SrAg2S2 (I41/amd) / DFT (PBEsol) / V/N 22.9 Å3/atom
Mg3CuZn2 (P4/mmm) / PET-MAD-S 1.6 (machine-learned potential) (remark: doubtful: it relaxed to a cell whose proportions differ from the given one's by over 8%) / V/N 16.4 Å3/atom
BaSrLaHfO6 (Cm) / HSEsol / V/N 15.7 Å3/atom
BaCdB2O5 (C2) / SevenNet-0 (machine-learned potential) / V/N 14.7 Å3/atom
c-BP, +1% uniaxial strain parallel to [110] / r2SCAN+D3(BJ)-ATM / V/N 11.7 Å3/atom; vs experimental value: unstrained BP (F-43m): volume 11.68 Å³/atom (diffraction)
ordered Ge0.75Si0.25 (P-4m2), at a pressure of 6 GPa / PET-OMat-S (machine-learned potential) / V/N 21.1 Å3/atom
SrBi2HfO6 (R3) / mBEEF / V/N 16.1 Å3/atom
TiRh5 (Cmmm), at a pressure of 5 GPa / HSE06 hybrid DFT / V/N 13.5 Å3/atom
MoPAs (Cmc21), (001) biaxial strain, ε = -1.5% / DFT-LDA / V/N 15.0 Å3/atom
ordered Si0.5Ge0.375Sn0.125 (Cm), (001) biaxial strain, ε = -3% / DFT (PBEsol) / V/N 22.3 Å3/atom
ZrNbMoP3 (R3) / r2SCAN meta-GGA / V/N 16.3 Å3/atom
AcGaF6 (R-3m), at a pressure of 4 GPa / HSE06 hybrid DFT / V/N 12.4 Å3/atom
tetragonal WO3 (P4/nmm) / r2SCAN meta-GGA / V/N 13.9 Å3/atom; vs experimental value: volume 13.83 Å³/atom (diffraction)
Hf2N (P-3m1) / HSE06 hybrid DFT / V/N 15.6 Å3/atom
MgZnS2 (R-3m) / PET-OMAD-S (machine-learned potential) / V/N 22.4 Å3/atom
Nb3VSn2 (Amm2) / SCAN+rVV10 / V/N 18.1 Å3/atom
SrIn5Pd2 (Immm) / DFT (PBEsol) / V/N 23.0 Å3/atom
Na2PdClBr3 (Amm2) / DFT-LDA / V/N 24.4 Å3/atom
ScGaBi2S6 (Pm) / DFT (PBEsol) / V/N 24.0 Å3/atom
rutile VO2 (P42/mnm), at 4.5 GPa / DFT-LDA / V/N 9.2 Å3/atom; vs experimental value: VO2 (P42/mnm) at ambient pressure: volume 9.77 Å³/atom (diffraction)
LiSH (Ama2) / PBE0 / V/N 15.7 Å3/atom; vs experimental value: volume 15.90 Å³/atom (diffraction)
AuCdAlS3 (Cm) / DFT (PBEsol) / V/N 21.9 Å3/atom
Rb2CsIrO6 (Fm-3m) / DFT (PBEsol) / V/N 20.1 Å3/atom
ordered Cd0.5Hg0.5Se (Cm) / DFT-LDA / V/N 27.8 Å3/atom
Ba3As2P (P-62m) / PET-OMAD-S+D3(BJ) (machine-learned potential) / V/N 32.3 Å3/atom
CoPtSi4 (P4/mmm), at a pressure of 6 GPa / DFT (PBEsol) / V/N 13.6 Å3/atom
PbCdSn2Te4 (P2/m) / LAK / V/N 34.5 Å3/atom
Hf4Ga2CN (P-3m1) / DFT (PBEsol) / V/N 15.5 Å3/atom
Hf2AuC (R3m) / HSE12s / V/N 16.5 Å3/atom
NbVRuC (P-6m2) / r2SCAN meta-GGA / V/N 12.6 Å3/atom
CuAlS2 (P63/mmc) / MACE-MPA-0+D3(BJ) (machine-learned potential) / V/N 18.0 Å3/atom; vs experimental value: CuAlS2 (I-42d): volume 18.57 Å³/atom (diffraction)
Ba2Lu2O5 (P4/mmm) / r2SCAN meta-GGA / V/N 17.2 Å3/atom